Simulation summary

| crystal | space group | method | volume [Å3/atom] | lab value |
|---|---|---|---|---|
| rubidium nickel phosphide Rb2NiP2 | I4/mmm, No. 139 | r2SCAN | 34.4 | - |
| RbNiPdF5 | Pmmm | r2SCAN+U | 16.2 | - |
| Cs-Ra-Pt compound Cs2Ra2Pt3 | I213, No. 199 | r2SCAN | 35.3 | - |
| ScNiAl4Si2 | R-3m | r2SCAN | 17.1 | - |
| cubic perovskite cesium strontium fluoride | - | PBE | 22.5 | - |
| Ce2Co2Zn | Cmce | r2SCAN | 18.4 | - |
| Be8SiAs4 | I-4m2, No. 119 | r2SCAN | 14.2 | - |
| lithium lanthanum sulfide LiLaS2 | Pnma, No. 62 | r2SCAN | 22.0 | - |
| ordered BSe0.5S0.5 | R3m, No. 160 | r2SCAN+rVV10 | 15.0 | - |
| barium erbium oxide Ba3Er2O6 | Cmcm, No. 63 | HSE06 | 18.3 | - |
| Ta3BN | Cmcm | r2SCAN+rVV10 | 12.4 | - |
| α-selenium dioxide | - | r2SCAN | 15.2 | volume = 14.75 Å³/atom (286 K, diffraction) |
| Cs3NiO2(O2)2 | P-1 | r2SCAN+U | 22.6 | - |
| As2Te | P-3m1, No. 164 | r2SCAN+rVV10 | 27.2 | - |
| cesium lead gallium oxide CsPb2GaO6 | C2/m, No. 12 | r2SCAN+rVV10 | 19.1 | - |
| Yb-Al-Sn compound Yb2Al3Sn3 | Pmmm, No. 47 | r2SCAN | 21.9 | - |